First-principles data

Task: estimate the r²SCAN result for Sr2GaTaO6 (space group I4/m).
Answer: clamped-ion dielectric permittivity ε(∞) 4.17, frequency of the lowest Γ-point optical mode 18 cm^-1, maximum phonon frequency ω_max at Γ (with NAC) 854 cm^-1 and average frequency of the IR-active modes 191 cm^-1

Q: What does r²SCAN give for LaRh5Pd2In9 (space group Amm2)?
A: The E_form is -0.54 eV/atom.

Task: estimate the PBEsol, for the best-conducting or the mean polarisation result for zirconium diantimonide (ZrSb2) (space group P4/nmm) (wavelength: 633, thickness: 10).
Answer: energy ħω_pl of the lowest plasma resonance (highest-conductivity or mean polarisation) 16.25 eV

Q: What does r²SCAN give for SnZrO4 (space group Pnc2)?
A: The largest squared coupling factor of the longitudinal thickness mode is 2.8 %, the d_33,max is 11.3 pC/N, the e_33,max is 0.95 C/m², the max. clamped-film piezoelectric constant e31,f is 1.28 C/m², the g_33,max is 68.8 mV m/N and the maximum energy harvesting figure of merit e31,f²/ε is 9.8 GPa.

Q: What does r²SCAN+rVV10 give for LaNaOS (space group P4/nmm)?
A: The static relative permittivity is 18.4.

Task: estimate the r²SCAN result for RhBaSi (space group P2_13).
Answer: atomic volume 24.4 Å3/atom

Task: estimate the r²SCAN result for C14 Laves phase Cd2Ca.
Answer: ρ_calc 5.90 g/cc, decomposition energy (negative if stable) -41 meV per atom, crystal binding energy relative to isolated atoms 1.79 eV/atom and electronic DOS g(E_F) 0.40 per eV per atom

Experiment gives CuCrO2 (R-3m) a smallest direct gap of 3.24 eV (powder, 295 K, diffuse reflectance).
Task: estimate the r²SCAN+U result for mcconnellite (cuprous chromite).
Answer: calculated direct gap E_g^dir 2.24 eV

Q: What does HSE06 give for TaSe2Br2 (space group C2/m)?
A: The calculated direct gap E_g^dir is 1.52 eV.

Q: What does PBEsol give for strontium magnesium fluoride (SrMgF4) (space group Cmc2_1)?
A: The magnetization M is 0.00 μ_B/atom.

Q: What does r²SCAN give for Ti3Mo2 (space group I4/mmm)?
A: The site magnetic moment (max.) is 0.20 μ_B, the magnetization is 0.08 T, the modulus of the electron spin polarization P(E_F) is 2 % and the energy change from FM to the most stable non-FM ordering is 2 meV per magnetic atom.

Task: estimate the r²SCAN result for Th2RuZn (space group Fm-3m).
Answer: E_form -0.23 eV/atom